First-principles data

When an isolated sheet of TlGaS2 (biaxial strain ε_∥ = +2%) is calculated with r²SCAN (remark: without LO-TO splitting), the highest Γ-point phonon frequency is 305 1/cm.

We ran GGA-PBEsol on galena (PbS) and found that its effective mass of electrons is 0.14 mₑ. As measured, it has an electron mass of 0.1 m_e.

We ran GGA-PBE on CoInCu (P3m1) and found that its volumetric mass density is 8.545 g/cm³, its average nearest-neighbor distance ⟨d_NN⟩ is 2.585 Å, its lattice parameter along the a axis is 2.908 Å, its c lattice constant is 12.59 Å and its average nearest-neighbor distance at the 12-coordinate In site is 2.843 Å.

We ran Tersoff (force field) on GaAs ((001) in-plane biaxial strain of -0.75%) and found that its mean atomic volume is 22.4 Å³/atom. When unstrained GaAs (F-43m) is measured, the volume is 22.59 Å³/atom (diffraction).

When Hf3ZrCN3 (R3m) (uniaxially strained by +0.5% along [0001]) is calculated with GGA-PBE, the mean ε_trans is -0.125 %.

When SiGe5N8 (Pm) ([010]–[001] shear strain: +2.25%) is calculated with GGA-PBEsol, the effective mass of electrons is 0.29 mₑ.

We ran DFT-LDA on MgBi2TiO6 (R3) (-0.8% biaxial strain in the (0001) plane) and found that its mean atomic volume is 11.9 Å³/atom.

We ran PBE0@PBE on B3 ZnO and found that its theoretical minimum direct band gap is 3.161 eV. Experimentally, ZnO (F-43m) has a band gap of 3.27 eV (zinc blende).

When CdMgSSe (P3m1) ((0001) in-plane biaxial strain of -0.75%) is calculated with WC, the theoretical minimum direct band gap is 1.495 eV.

When CrO (P42/mmc) (+1.6% biaxial strain in the (001) plane, other dimensions held) is calculated with GGA-PBEsol, the magnetization M is 0.00 Bohr magnetons per atom.

We ran GGA-PBEsol on BP (P-6m2) and found that its near-Fermi-level density of states (DOS, window half-width ≈ 0.2 eV) is 0.300 states/eV per atom, its average band velocity magnitude at E_F is 15.04 10⁵ m/s and its energy relative to zinc blende is 1221 meV per atom.

When KScCuO3 (Imm2) is calculated with SevenNet-0 (machine-learned potential) (remark: without LO-TO splitting), the highest Γ-point phonon frequency is 598 1/cm.

When Al5NP4 (R3m) is calculated with MACE-MPA-0 (machine-learned potential), the mean atomic volume is 18.6 Å³/atom.

We ran r²SCAN on Co3Al (P-3m1) (-3% uniaxial strain along [11-20]) and found that its near-Fermi-level density of states (DOS, window half-width ≈ 0.4 eV) is 0.770 states/eV per atom and its maximum spin magnetic moment on a single atom is 2.035 Bohr magnetons.

When KLaHf2O6 (P4/mmm) is calculated with r2SCAN+D3(BJ)-ATM (remark: doubtful), the harmonic average of the effective mass of holes over crystal directions is 1.632 mₑ.

When orthorhombic MgSiN2 is calculated with PBE+D3, the theoretical minimum direct band gap is 4.635 eV. In experiments on MgSiN2 (Pna21), the smallest direct gap is 6.35 eV (film, optical transmittance).

When CdMnTe2 (Cmmm) is calculated with PW91, the magnetization M is 0.00 Bohr magnetons per atom.

We ran PBE0@PBE on LuGaPAs (Pmm2) ((010) in-plane biaxial strain of +0.8%) and found that its theoretical minimum direct band gap is 2.177 eV.

When V7Co6B2C6 (P6/m) is calculated with GGA-PBE, the maximum spin magnetic moment on a single atom is 2.070 Bohr magnetons.

We ran DFT-LDA on ZnGeO2 (P4mm) and found that its lowest zone-centre optic mode frequency (negative when imaginary) is 97.81 1/cm.

We ran MS2 on TiTaW (Imma) (uniaxially strained by -3.6% along [001]) and found that its near-Fermi-level density of states (DOS, window half-width ≈ 0.2 eV) is 0.887 states/eV per atom.

When K2Na3Br5 (I4/mmm) is calculated with GGA-PBEsol, the mean atomic volume is 30.0 Å³/atom.

When NiAs-type RhTe (with the lattice vectors of RhBi) is calculated with GGA-PBE, the theoretical band-gap energy is 0.00 eV.

We ran HSEsol on an isolated sheet of ScSbSe2Te (remark: doubtful) and found that its ionisation energy is 6.44 eV.